{"formula": "tetragonal TiBaO3", "sg": "P4mm", "xc": "PBEsol", "a [Å]": 3.968, "lattice parameter c [Å]": 4.069, "density [g/cm³]": 6.045, "nearest-neighbor distance averaged over all atoms [Å]": 2.089, "shortest interatomic distance involving Ti [Å]": 1.840, "experimental value": "a = 3.992, c = 4.036 Å (tetragonal, bulk), density 6.017 g/cm³"}
{"formula": "K2HfF6", "sg": "C2/c", "case": "+2% biaxial strain in the (001) plane", "xc": "PBEsol", "a [Å]": 6.647, "cell length b [Å]": 11.63, "lattice parameter c [Å]": 6.748, "density [g/cm³]": 4.721, "nearest-neighbor distance averaged over all atoms [Å]": 2.204, "distance from hafnium to the closest atom in its first coordination shell [Å]": 2.032, "experimental value": "K2HfF6 (C2/c): a = 6.592, b = 11.485, c = 6.91 Å (diffraction, on the paper's own axes); unstrained K2HfF6 (C2/c): density 4.76 g/cm³"}
{"formula": "monoclinic PdPt2TiSi4", "sg": "Pm", "case": "-3% equibiaxial strain in (001)", "xc": "r2SCAN", "a [Å]": 5.388, "cell length b [Å]": 3.417, "lattice parameter c [Å]": 6.409, "density [g/cm³]": 9.244, "nearest-neighbor distance averaged over all atoms [Å]": 2.445, "distance from silicon to the closest atom in its first coordination shell [Å]": 2.410}
{"formula": "rutile NbO2", "sg": "P42/mnm", "xc": "LDA", "a [Å]": 4.888, "lattice parameter c [Å]": 2.874, "density [g/cm³]": 6.042, "nearest-neighbor distance averaged over all atoms [Å]": 2.000, "experimental value": "a = 4.84 Å (rutile), density 5.9 g/cm³ (rutile type)"}
{"formula": "TeCl2", "sg": "P42/mnm", "xc": "r2SCAN+D3(BJ)", "remark": "doubtful", "a [Å]": 7.933}
{"formula": "cubic V3Si", "case": "+0.5% equibiaxial strain in (111)", "xc": "r2SCAN", "a [Å]": 4.684, "density [g/cm³]": 5.845, "nearest-neighbor distance averaged over all atoms [Å]": 2.411, "distance from silicon to the closest atom in its first coordination shell [Å]": 2.618, "maximum first-shell Si–neighbour separation r_max [Å]": 2.619, "out-of-plane strain ε_⊥ for the (111) orientation [%]": -0.562, "experimental value": "unstrained V3Si (Pm-3n): a = 4.712 Å, density 5.67 g/cm³ (X-ray)"}
{"formula": "hexagonal ZnS", "sg": "P6_3mc", "case": "+0.8% equibiaxial strain in (11-20)", "xc": "PBEsol", "a [Å]": 3.805, "lattice parameter c [Å]": 49.91, "density [g/cm³]": 4.167, "nearest-neighbor distance averaged over all atoms [Å]": 2.325, "distance from zinc to the closest atom in its first coordination shell [Å]": 2.324, "maximum first-shell Zn–neighbour separation r_max [Å]": 2.335, "experimental value": "unstrained ZnS (16-layer polytype, P63mc): a = 3.82, c = 50.08 Å (diffraction); unstrained ZnS (α (hexagonal), P63mc): density 4.09 g/cm³ (theoretical density)"}
{"formula": "trigonal Zn2CdMgS4", "sg": "P3m1", "case": "-1.5% strain applied along the [11-20] axis", "xc": "PBE", "a [Å]": 3.974, "lattice parameter c [Å]": 13.10, "density [g/cm³]": 3.707, "nearest-neighbor distance averaged over all atoms [Å]": 2.392, "distance from zinc to the closest atom in its first coordination shell [Å]": 2.344, "maximum first-shell Zn–neighbour separation r_max [Å]": 2.409}